First-principles data

r2SCAN+rVV10 gives iron substituting for selenium (site 1 of 2) in ε-indium(II) selenide (1/16 substitution) a computed width of the largest electronic gap close to EF of 0.508 eV and a computed energy separation between the highest filled and lowest empty states of 0.000 eV. As measured, undoped InSe (P-6m2) has a band gap of 1.31 eV (4 K, near-band-edge photoluminescence peak).